Calculated properties

r2SCAN meta-GGA predicts that the (010) face of γ-tungsten trioxide (outermost layer a half layer of O, subsurface a half layer of O and W$_2$O$_3$, from the bulk band edges) has a VBM depth below vacuum of 8.25 eV.
HSE06 hybrid DFT predicts that the (101) face of tetragonal scheelite lutetium niobate (outermost layer O, subsurface Lu, from the bulk band edges) has a VBM depth below vacuum of 6.70 eV.
HSE06 hybrid DFT gives the (10$\bar{1}$0) face of BaSrFe$_4$O$_8$ (space group P$\bar{3}$1m) (outermost layer Fe$_2$O$_3$, subsurface Fe$_2$O$_3$, from the bulk band edges) a VBM depth below vacuum of 8.08 eV.
HSE06 hybrid DFT gives the (0001) face of hafnium molybdate (HfMo$_2$O$_8$) (space group P$\bar{3}$m1) (outermost layer O, subsurface Mo, from the bulk band edges) a VBM depth below vacuum of 9.96 eV.
r2SCAN+rVV10 predicts that the (101) face of In$_2$Se$_2$S (space group I4$_1$md) (outermost layer a half layer of In, subsurface S, from the bulk band edges) has a VBM depth below vacuum of 6.30 eV.
HSE06 hybrid DFT predicts that the (110) face of titanium dioxide-II (outermost layer O, subsurface Ti, from the bulk band edges) has a VBM depth below vacuum of 8.35 eV. In experiments on TiO2 (P42/mnm), the ionisation energy is 8.2 eV ((110) face).
r2SCAN+rVV10 predicts that the (001) face of Ba$_2$SiTe$_2$Se$_2$ (space group P2$_1$/m) (outermost layer Ba, subsurface Te, from the bulk band edges) has a VBM depth below vacuum of 3.94 eV.
r2SCAN+rVV10 gives the (10$\bar{1}$2) face of BiGeTe$_3$ (space group P$\bar{3}$1m) (outermost layer Te, subsurface BiGe, Te, Te and Te, from the bulk band edges) a VBM depth below vacuum of 4.94 eV.
HSE06 hybrid DFT predicts that the (01$\bar{1}$8) face of MgHgSe$_2$ (space group R3m) (outermost layer MgHgSe$_2$, subsurface MgHgSe$_2$, from the bulk band edges) has a VBM depth below vacuum of 6.12 eV.
HSE06 hybrid DFT predicts that the (120) face of NaEuAsS$_4$ (space group Ama2) (outermost layer a half layer of S, subsurface a half layer of EuS$_2$, a half layer of S and As, from the bulk band edges) has a VBM depth below vacuum of 5.89 eV.
r2SCAN meta-GGA gives the (100) face of SrBr$_2$·H$_2$O (space group Pnma) (outermost layer Br, subsurface BrH, from the bulk band edges) a VBM depth below vacuum of 7.14 eV.
HSE06 hybrid DFT predicts that the (010) face of Zn$_2$MnTe$_3$ (space group Cc) (outermost layer ZnMnTe$_2$, subsurface ZnMnTe$_2$, from the bulk band edges) has a VBM depth below vacuum of 5.86 eV.
HSE06 hybrid DFT predicts that the (100) face of Sr$_2$BiV$_3$O$_{11}$ (space group P$\bar{1}$) (outermost layer O, subsurface O, from the bulk band edges) has a VBM depth below vacuum of 7.45 eV.
HSE06 hybrid DFT gives the (011) surface of CuGaTeSe (space group I212121) (ending in Cu over Te, from the bulk band edges) a VBM depth below vacuum of 5.26 eV.
r2SCAN meta-GGA gives the (101) face of SrZnSbF (space group P4/nmm) (outermost layer Sb, subsurface ZnF, from the bulk band edges) a VBM depth below vacuum of 4.21 eV.
r2SCAN meta-GGA gives the trigonal KNaTeO3·3H2O (10-10) surface (space group P31c) (outermost layer a half-occupied layer of Te2O2, subsurface H, from the bulk band edges) a VBM depth below vacuum of 6.08 eV.